DFT results

formula & space group & system & theory & volume [Å³ per atom] & lab value \\
\hline
MnCu$_{2}$Zn & P4/mmm & under biaxial strain of -1.5% in the (001) plane & DFT (PBEsol) & 12.0 & - \\
Ti$_{3}$Al (trititanium aluminide) & P6$_{3}$/mmc & - & MACE-MPA-0+D3(BJ) (machine-learned potential) & 16.0 & volume = 16.72 Å³/atom (300 K, diffraction) \\